First-principles data

DFT (r2SCAN) predicts that Hf36P (P-3m1, No. 164) (spin-paired calculation) has a computed bandgap of 0.0 eV.
hybrid DFT (HSE06) predicts that SrIrO4 (C2/c) has a computed min. direct gap of 1.92 eV.
band alignment in G0W0 (on r2SCAN's bands) predicts that the (001) face of SmMoO4Cl (C2/m, No. 12) (remark: 4f levels left out) has an IP (G0W0) of 9.91 eV.
hybrid DFT (HSE06) gives Cu2HgGeTeSe3 (Cm, No. 8) a magnetic moment of 0.0 μB/atom.
DFT (r2SCAN) gives Sc5Ga3 (C2/m) (remark: the magnetic order is undecided) a site magnetic moment (max.) of 0.04 μ_B, a μ_0M_s of 0.02 T and a magnitude of the spin polarisation of the Fermi-level density of states of 12 %.
DFT (r2SCAN) predicts that the (100) face of BaPd3Ag2 (Cmmm, No. 65) has a workfunction of 3.7 eV.
r2SCAN+D4 gives ZrMo2O8 (zirconium(IV) molybdate) (C2/m, No. 12) a density of 3.93 g/cm³ and an energy above the convex hull of competing phases of 14 meV atom⁻¹. In experiments on ZrMo2O8 (monoclinic, C2/c), the density is 4.771 g/cm³ (powder, X-ray density, X-ray diffraction).
RPBE predicts that the (100) face of Bi4Sb3Te (Pm, No. 6) has a γ_surf of 0.1 J/m2.
DFT (r2SCAN) predicts that the (110) face of YRu2SiC (Cmcm, No. 63) has a workfunction of 3.2 eV.
DFT (r2SCAN) gives BaGe2O5 (Cmce) an average volume per atom of 12 Å3/atom.
hybrid DFT (HSE06) gives chalcopyrite zinc germanium diarsenide a computed min. direct gap of 1.11 eV and a computed Eg^SOC of 1.02 eV. Experimentally, it has a band gap of 1.15 eV and a band gap of 1.15 eV (chalcopyrite, 300 K).
DFT (r2SCAN) predicts that Y4SiN3 (P63/mmc, No. 194) has a ΔHf of -1.6 eV atom⁻¹.
DFT (r2SCAN) predicts that the (110) face of Zn16Ti7GeO32 (C2/m, No. 12) has a γ_surf of 1.2 J/m2.
DFT (r2SCAN) gives LaAg2Ga3 (P6/mmm, No. 191) a modulus of rigidity of 38 GPa and a Young's modulus of 100 GPa.
r2SCANh gives defect chalcopyrite manganese gallium sulfide a ΔHf of -1.0 eV atom⁻¹.
DFT (r2SCAN) gives Sr8Pa3IrF44 (P1, No. 1) a ΔHf of -3.3 eV atom⁻¹.
DFT (r2SCAN) predicts that the (100) face of Pd5B2 (C2/c, No. 15) has a H2S adsorption energy ΔE_ads in the molecular state from r2SCAN of -0.81 eV.
DFT (r2SCAN) predicts that USn2 (Cmmm) has an incompressibility of 65 GPa.
DFT (r2SCAN) gives the (30-2) face of Pd4AuB (C2/m, No. 12) a γ_surf of 1.5 J/m2.
hybrid DFT (HSE06) gives KPb2(CO3)2F (P63/mmc, No. 194) a computed min. direct gap of 4.91 eV. In the lab, it shows a band gap of 3.9 eV (UV-vis absorption edge).
DFT (r2SCAN) gives the (001) face of Ti3Cu4 (I4/mmm, No. 139) a γ_surf of 2.2 J/m2.
DFT (r2SCAN) gives LiHgAsO4 (Cmcm, No. 63) a ΔHf of -1.3 eV atom⁻¹.
DFT (LDA) gives the (100) face of B1 lanthanum monoantimonide a workfunction of 4.1 eV.
r2SCAN, an upper bound predicts that monoclinic SrBiO3 has a polar well depth of 0.0 meV atom⁻¹ and an energy barrier for polarization reversal of 0.0 meV atom⁻¹.
DFT (r2SCAN) gives the (107) face of Fe3Ni4 (I4/mmm, No. 139) a workfunction of 4.9 eV.
DFT (r2SCAN) predicts that Ge as a dilute alloying solute in Ni7PtSi8 (P-1, No. 2) has a dilute heat of solution of Ge of 0.14 eV, a solution enthalpy ΔH_sol of Ge at the solid solubility limit of 0.14 eV and a change in supercell volume due to one Ge atom of 2.3 Å3.
DFT (r2SCAN) predicts that Ca3BiMn4O12 (Pm, No. 6) has a density of 5.76 g/cm³, an energy above the convex hull of competing phases of 13 meV atom⁻¹, a cohesive energy of 5.17 eV atom⁻¹ and a total DOS at the Fermi energy of 0.12 per eV per atom.
DFT (r2SCAN) gives Ni2NbIn (Fm-3m) an incompressibility of 183 GPa.
r2SCANh predicts that BiSc3Nb4(PO4)8(SO4)4 (P1, No. 1) has a ΔHf of -2.4 eV atom⁻¹.
DFT (r2SCAN) predicts that Zr9Mo4O3 (P63/mmc) has an elongation of the equilibrium crystal shape of 1.21, a Wulff shape flatness of 1, a surface area fraction of the dominant form on the equilibrium crystal shape of 47 %, an average surface energy of the equilibrium crystal shape of 1.93 J/m2, an energy of formation for a particle 5 nanometres in size of -0.910 eV atom⁻¹ and a sphericity of the equilibrium crystal shape of 0.93.
DFT (r2SCAN) gives Nb6Ni6Zn (R-3m, No. 166) an average volume per atom of 14 Å3/atom.
DFT (r2SCAN) gives YZr15Si16 (Cm) an average volume per atom of 18 Å3/atom.